Calculated properties

Cs3VMo2(SO4)6 [P-3, #147] by r2SCAN+U (remark: the magnetic order is undecided) -> largest atom-resolved magnetic moment 1.80 Bohr magnetons, Js 0.16 T, energy of the lowest non-ferromagnetic order relative to the ferromagnetic state 0.0 meV per magnetic atom
L21 Co2HfSn by DFT (r2SCAN) -> largest atom-resolved magnetic moment 1.23 Bohr magnetons, Js 0.39 T, magnitude of the spin polarisation P at the Fermi energy 100 %, energy of the lowest non-ferromagnetic order relative to the ferromagnetic state 128 meV per magnetic atom; vs measured: saturation moment per atom = 0.5025 μB (polycrystal, SQUID magnetometry)
Zr2Nb2Mn3Fe3Si2 [P-6m2] by DFT (r2SCAN) (remark: the magnetic order is undecided) -> largest atom-resolved magnetic moment 2.54 Bohr magnetons, Js 0.26 T, magnitude of the spin polarisation P at the Fermi energy 10 %, energy of the lowest non-ferromagnetic order relative to the ferromagnetic state -39 meV per magnetic atom
TiCrIn5 [Cmmm, #65] by DFT (r2SCAN) -> largest atom-resolved magnetic moment 3.72 Bohr magnetons, Js 0.00 T, magnitude of the spin polarisation P at the Fermi energy 0.00 %, energy of the lowest non-ferromagnetic order relative to the ferromagnetic state -87 meV per magnetic atom